In experiments on C10H4F2O2S (Pnma) at ambient pressure, the volume is 11.22 Å³/atom (120 K, diffraction). r2SCAN+D3(BJ) gives C10H4F2O2S in Pnma (at 1.5 GPa) a cell volume per atom of 10.2 Å³ per atom.

rVV10 gives Sn2NbSe2S4 in C2/m ((001) biaxial strain, ε = -1.5%) a cell volume per atom of 23.5 Å³ per atom.

CHGNet 0.3.0 (machine-learned potential) gives ScNiCoGe in F-43m (at 15 GPa) a cell volume per atom of 12.4 Å³ per atom.

Experimentally, C18H10F3NO6S4 (P-1) at ambient pressure has a volume of 11.74 Å³/atom (300 K, diffraction). rVV10 predicts that C18H10F3NO6S4 in P-1 (3 GPa) has a cell volume per atom of 10.0 Å³ per atom.

DFT-LDA gives IrMnMoGe in F-43m (uniaxial strain ε = -2% along [001]) a cell volume per atom of 13.3 Å³ per atom.

rVV10 predicts that VPtSe2Te2 in Cm (spins parallel) has a cell volume per atom of 24.2 Å³ per atom.

In experiments on Ni3Sn (Pm-3m), the volume is 13.03 Å³/atom (diffraction). PET-OMat-S (machine-learned potential) predicts that L12 Ni3Sn in Pm-3m has a cell volume per atom of 12.9 Å³ per atom.

PET-OMat-S (machine-learned potential) predicts that CdFe3 in Pm-3n has a cell volume per atom of 14.0 Å³ per atom.

BEEF-vdW predicts that CoIr2 in C2/m has a cell volume per atom of 13.6 Å³ per atom.

HSE06+D3 gives carbon ditelluride (CTe2) in Pbcn ((001) biaxial strain, ε = +0.8%) a cell volume per atom of 39.1 Å³ per atom.

DFT (r2SCAN) gives AgCuIn2S4 in Ama2 a cell volume per atom of 22.8 Å³ per atom.

DFT (PBEsol) gives PtNiNb5Ti in Pmm2 ((100) biaxial strain, ε = +0.75%) a cell volume per atom of 16.4 Å³ per atom.

As measured, C4O2S4 (P21/c) has a volume of 17.27 Å³/atom (293 K, diffraction). rVV10 gives C4O2S4 in P21/c a cell volume per atom of 16.5 Å³ per atom.

DFT (PBEsol) gives CrCs4GeBr12 in R-3m (uniaxial strain ε = -1.5% along [0001]) a cell volume per atom of 32.6 Å³ per atom.

DFT (PBEsol) predicts that La3Au2 in I4/mmm has a cell volume per atom of 27.0 Å³ per atom.

EAM (force field) gives Ag5Cu4 in I4/mmm a cell volume per atom of 15.2 Å³ per atom.